How well do first-principles methods describe GdOs2 (P63/mmc)?

Volume
- measured: 18.05 Å³/atom (diffraction)
- calculated, MACE-MPA-0 (machine-learned potential): 18.3 Å³/atom
- calculated, DFT-PBEsol: 17.68 Å³/atom
- calculated, DFT-r2SCAN: 18.09 Å³/atom
- calculated, DFT-PBE: 18.31 Å³/atom

Lattice constant a
- measured: 5.319 Å (MgZn2 type (C14))
- calculated, DFT-PBEsol: 5.257 Å

Net moment
- measured: 2.23 μB (saturation moment per atom, MgZn2 type, 0 K)
- measured: 2.24 μB (saturation moment per atom)
- calculated, PBEsol+SOC: 2.275 μB/atom
- calculated, DFT-PBEsol: 2.295 μB/atom
- calculated, DFT-PBE: 2.27 μB/atom
- calculated, DFT-r2SCAN: 2.217 μB/atom

Lattice constant c
- measured: 8.838 Å (MgZn2 type (C14))
- calculated, DFT-PBEsol: 8.866 Å